DFT results

1. Ba3GaN3 (R-3c): r²SCAN formation energy -0.6 eV per atom
2. sodium antimony disulfide (NaSbS<sub>2</sub>) (R-3m, #166): HSE theoretical band gap 1.5 eV [experimental value: NaSbS2 (monoclinic, C2/c): band gap 1.73 eV (powder, 300 K, UV-Vis diffuse reflectance)]
3. CaKHF<sub>2</sub> (Pnma, #62): HSE frequency of the strongest Raman line in HSE06 671 cm⁻¹, scattering efficiency of the strongest Raman line above 50 cm⁻¹ in HSE06 3.6 10⁻⁹ per cm and steradian, scattering efficiency of all the Raman lines above 50 cm⁻¹, longitudinal ones aside, in HSE06 13.1 10⁻⁹ per cm and steradian, share of the strongest Raman line in the spectrum's area, in HSE06 28 %, highest vibration at Γ, without the longitudinal shift, in HSE06 1219 cm⁻¹
4. zinc aluminum telluride (ZnAl<sub>2</sub>Te<sub>4</sub>) (P-42c, #112): HSE formation energy -0.6 eV per atom